r2SCAN+rVV10 predicts that AgSe (C2/m) has a net magnetic moment of 0.00 μB/atom.
VASP (PBE+U) predicts that MnO/ZnO/Ag(100) under 1.2% compressive strain has a work function of 4.48 eV, an ordering energy of -141 meV, a film's stress of -3.58 N/m and a work of separation of 1.08 J/m².
Our DFT code (PBEsol) predicts that Si: the Si(001) surface with 1 B, 1 Ge and 1 Si added, structure 4bb9f8 has an energy from the start of -0.06 eV.
VASP (PBEsol with hybrid band edges) predicts that Cu<sub>2</sub>O:Li ([Li] = 10^17 cm⁻³, growth temperature 950 °C, anion share 0) has a log10 of the compensating charge per cm³ of 19.06 and a supersaturation of -1.04 eV.
r2SCAN predicts that AcThNi4 (P4/nmm) has a volume of 18.9 Å³/atom.
r2SCAN gives a boron interstitial in SrPd<sub>3</sub> (Pm-3m, No. 221) a binding energy of one added B atom of 2.36 eV, a volume that one added B atom takes up of 4.9 Å³ and a change of the cell's net moment with one B atom added of 0.00 μB.
PBEsol predicts that a helium interstitial in Ti<sub>2</sub>GaC MAX phase (P6<sub>3</sub>/mmc, No. 194) has a binding energy of one added He atom of -1.87 eV, a volume that one added He atom takes up of 4.4 Å³ and a change of the cell's net moment with one He atom added of 0.00 μB.
rev-vdW-DF2 gives Tl2O (R-3m) a density of 9.94 g/cm³ and an energy above competing phases of -85 meV/atom. As measured, Tl2O (R-3m) has a density of 10.36 g/cm³ (rhombohedral).
PBEsol predicts that NaLuO2 (C2/m) has a volume of 12.7 Å³/atom.
r2SCAN+rVV10 gives WMo<sub>2</sub>O<sub>9</sub> (P2<sub>1</sub>/m, No. 11) a formation energy of -2.13 eV/atom.
r2SCAN+rVV10 gives Rb<sub>4</sub>MgHgF<sub>8</sub> (Cmmm, No. 65) a formation energy of -2.92 eV/atom.
r2SCAN gives Hg<sub>3</sub>TeO<sub>6</sub> (Ia-3, No. 206) a formation energy of -0.71 eV/atom.
HSE (33% exact exchange) defect energies in mass action predicts that ZnTe:Cu ([Cu] = 10^19.2 cm⁻³, growth temperature 850 °C, anion share 1) has a log10 of the holes per cm³ of 18.58.
r2SCAN gives RhCuGa2 (Cmme) a formation energy of -0.47 eV/atom.
r2SCAN gives EuFeF<sub>6</sub> (R-3, No. 148) an elongation of the equilibrium shape of 1.06, a flatness of the equilibrium shape of 1, a mean surface energy of the equilibrium shape of 0.59 J/m² and a formation energy of a 5 nm particle of -3.156 eV per atom.
Our DFT code (PBEsol) gives GaN: the GaN(10−10) surface with 1 O and 3 H added, structure c8fd0a an energy from the start of -0.04 eV.
PBE predicts that NbRh3 (I4/mmm) has a formation energy of -0.43 eV/atom.
HSE06+D3 predicts that chalcopyrite copper aluminium diselenide (I-42d, No. 122) has a calculated least direct gap of 2.48 eV, a density of 4.92 g/cm³ and an energy above competing phases of -50 meV/atom. In experiments on it, the band gap is 2.5 eV (optical absorption and thermoreflectance) and the density is 4.7 g/cm³ (chalcopyrite).
r2SCAN+rVV10 gives Th<sub>2</sub>RuSnGe<sub>2</sub> (001) (Imm2, No. 44) a surface energy of 1.08 J/m2.
Our DFT code (r2SCAN) gives GaSe:Cd ([Cd] = 10^16.2 cm⁻³, growth temperature 750 °C, anion share 0.9) a log10 of the holes per cm³ of 16.11, an acceptor level of 0.124 eV and a supersaturation of -0.405 eV.
r2SCAN predicts that Ta4SiSb2 (I4/mcm) has a volume of 18.9 Å³/atom.
r2SCAN gives potassium formate (Cmcm, No. 63) an electronic permittivity by r2SCAN of 2.18.
r2SCAN+rVV10 gives Y3Ni4I (P-6m2) a density of 6.33 g/cm³, an energy above competing phases of 29 meV/atom, a cohesive energy of 4.83 eV/atom and a states at Fermi level of 0.79 per eV per atom.
r2SCAN+D4 predicts that the (100) surface of LiBiO2 (Ibam) has an ionization energy of 5.11 eV.